{"formula": "Pb3Sn2Se5", "sg": "C2/m", "xc": "r2SCAN meta-GGA", "remark": "doubtful: the gap is so narrow that the bands may be crossed or inverted", "calculated band gap [eV]": 0.13}
{"formula": "MgCdZn2Si2O8", "sg": "C2", "case": "-1% biaxial strain in the (010) plane", "xc": "WC", "calculated band gap [eV]": 2.61}
{"formula": "Sb₂SeTe₂", "sg": "R3m", "case": "uniaxial strain ∥ [1-100]: -0.5%", "xc": "HSE06 hybrid DFT", "calculated band gap [eV]": 0.32, "expt.": "unstrained Sb2SeTe2 (alloy, R-3m): band gap 0.24 eV (300 K, infrared transmission)"}
{"formula": "ordered Ge₀.₂₅Si₀.₇₅", "sg": "P3m1", "case": "at 0.5 gigapascals", "xc": "GW (G₀W₀@LDA)", "calculated band gap [eV]": 0.83}
{"formula": "I2O5", "sg": "P21/c", "case": "+1.5% biaxial strain in the (010) plane", "xc": "HSE06@PBE", "calculated band gap [eV]": 4.05}
{"formula": "MnPS₃", "sg": "C2/m", "xc": "DFT-LDA", "calculated band gap [eV]": 0.76, "expt.": "band gap 3.0 eV"}
{"formula": "SrFeCO₂", "sg": "P4/mmm", "case": "uniaxial strain ∥ [001]: -3%", "xc": "PW91+U", "calculated band gap [eV]": 0.00}
{"formula": "TiSiO₄", "sg": "P2", "xc": "DFT (PBEsol)", "calculated band gap [eV]": 4.00}
{"formula": "Sn₃SiGe₅C₉", "sg": "P31m", "case": "+1% (0001) biaxial strain", "xc": "HSE06@PBE", "calculated band gap [eV]": 2.05}
{"formula": "lonsdaleite (C)", "sg": "P6₃/mmc", "xc": "r2SCAN meta-GGA", "calculated band gap [eV]": 3.58, "expt.": "C (diamond, Fd-3m): band gap 5.45 eV"}
{"formula": "MgZnNBr", "sg": "R3m", "xc": "DFT-LDA", "calculated band gap [eV]": 1.16}
{"formula": "Pb3Sn2CdS6", "sg": "P4mm", "case": "at 0.5 GPa", "xc": "DFT (PBEsol)", "calculated band gap [eV]": 0.00}